DFT results

PET-MAD-S 1.6 (machine-learned potential) run on Zr6PtSi2 in #189 finished: volume = 20 Å³ per atom
vdW-DF3-opt1 run on germanium dioxide in #12 finished: volume = 10 Å³ per atom [expt.: GeO2 (P42/mnm): volume = 9.21 Å³/atom (diffraction)]
DFT-LDA run on In2AlPSb2 in #8 finished: volume = 29 Å³ per atom
MACE-MPA-0 (machine-learned potential) run on HfMn4Zn in #216 finished: volume = 13 Å³ per atom
DFT-LDA run on In3GaS3Se3 in #146 finished: volume = 22 Å³ per atom
optB88-vdW run on Ba4BiTe2Br in #139 finished: volume = 43 Å³ per atom
LAK run on SrAl2C2 in #164 finished: volume = 14 Å³ per atom
PET-OMat-S+D3(BJ) (machine-learned potential) run on Al3Ga5P3As4Sb in #6 finished: volume = 23 Å³ per atom
optB88-vdW run on La3As2Sb in #164 finished: volume = 32 Å³ per atom
r²SCAN run on RbK2InCl4 in P2/m, +0.75% biaxial strain in the (001) plane finished: volume = 33 Å³ per atom
MACE-MPA-0 (machine-learned potential) run on CaPt3B in #187 finished: volume = 16 Å³ per atom
HSE run on NbWRuNi in P-1 finished: volume = 14 Å³ per atom